SrCuScS3 (Cmcm): calculated and measured properties

Band gap. Calculations give 0.85 eV with DFT-LDA, 1.89 eV with HSE06 hybrid DFT, 1.13 eV with r²SCAN+rVV10, 0.88 eV with DFT (PBE), 0.82 eV with DFT (PBEsol), 0.87 eV with AM05, 2.38 eV with DD-RSH-CAM with spin-orbit coupling, 2.30 eV with an optimally tuned hybrid with spin-orbit coupling, 1.09 eV with BLYP, 0.89 eV with vdW-DF3-opt2, 1.16 eV with r2SCAN meta-GGA, 1.79 eV with HSEsol, 2.33 eV with GLLB-SC and 2.09 eV with DD-r²SCANH with spin-orbit coupling. Measurements give 2.24 eV (powder, diffuse reflectance).